Computed values

## Nb3AsS6 (P6322)
r²SCAN results
average volume per atom: 19.0 Å³/atom

## platinum titanium nitride (Pt2Ti4N3) (P-3m1)
PBEsol results
average volume per atom: 11.3 Å³/atom

## manganese gold boride (Mn4AuB4) (Immm)
PBEsol results
average volume per atom: 9.1 Å³/atom

## Cr2SnF8 (P-1)
r²SCAN results
average volume per atom: 14.1 Å³/atom

## Cu2TeSe2 (C2)
r²SCAN+rVV10 results
average volume per atom: 21.1 Å³/atom

## vanadium sulfide (VS) (P42/mcm)
r²SCAN+rVV10 results
average volume per atom: 16.0 Å³/atom
measured: VS (P63/mmc): volume 14.21 Å³/atom (diffraction)

## MgNiGa2 (Cmcm)
r²SCAN+rVV10 results
average volume per atom: 15.1 Å³/atom

## MoPt2-type VPt2
r²SCAN results
average volume per atom: 14.6 Å³/atom
measured: volume 14.39 Å³/atom (diffraction)

## niobium palladium telluride (NbPdTe5) (Cmcm)
r²SCAN+rVV10 results
average volume per atom: 28.0 Å³/atom

## Sr4Ag3As3I2 (R3m)
PBEsol results
average volume per atom: 28.9 Å³/atom

## Li2SnV2O6 (Pnma)
r²SCAN+U results
average volume per atom: 10.1 Å³/atom

## TaIr2 intermetallic (Pnma)
LDA results
average volume per atom: 14.8 Å³/atom

## scandium hafnium cobalt boride (ScHfCo6B4) (Pmmm)
r²SCAN results
average volume per atom: 10.0 Å³/atom

## Zn15Os(CO3)16 (R-3)
r²SCAN results
average volume per atom: 9.3 Å³/atom

## calcium vanadium oxide (Ca5V4O15) (P321)
r²SCAN results
average volume per atom: 11.0 Å³/atom

## Si3SbBr (P3m1)
r²SCAN+rVV10 results
average volume per atom: 26.3 Å³/atom

## ordered Hg0.5Zn0.5F2 (I41/a), nonmagnetic calculation
r²SCAN results
average volume per atom: 13.0 Å³/atom

## ordered W0.75Mo0.25S2 (P-6m2)
r²SCAN+rVV10 results
average volume per atom: 18.1 Å³/atom

## nickel zinc tin germanide (Ni8Zn6SnGe) (C2/m)
r²SCAN results
average volume per atom: 12.1 Å³/atom

## Cs2ZrTi3O9 (P63/m)
r²SCANh results
average volume per atom: 17.7 Å³/atom

## Tl3CaCdTa3O14 (R-3m)
r²SCAN+rVV10 results
average volume per atom: 13.1 Å³/atom

## Pt2Cu3Bi2Sb4 (P-3m1)
r²SCAN+D4 results
average volume per atom: 21.6 Å³/atom

## ZrAlCN (P3m1)
r²SCAN results
average volume per atom: 12.3 Å³/atom

## BaPdS (P213), no spin
r²SCAN results
average volume per atom: 24.5 Å³/atom

## cesium palladium arsenide (CsPd2As2) (I4/mmm)
r²SCAN results
average volume per atom: 26.0 Å³/atom

## Ni3ZnN (Pm-3m)
PBEsol results
average volume per atom: 10.2 Å³/atom

## Sr5Si2N6 (C2/m)
r²SCAN results
average volume per atom: 16.8 Å³/atom

## yttrium tungsten oxide (Y2W3O12) (C2/c)
r²SCAN+U results
average volume per atom: 13.5 Å³/atom

## Ba8O7(O2) (P4/mbm)
r²SCAN results
average volume per atom: 20.7 Å³/atom

## BaMgBeTe3 (Cmcm)
r²SCAN results
average volume per atom: 29.9 Å³/atom

## Sr4Sn12GeO15 (P3)
HSE06 results
average volume per atom: 20.0 Å³/atom

## Si2BC2P (Cmc21)
r²SCAN results
average volume per atom: 10.8 Å³/atom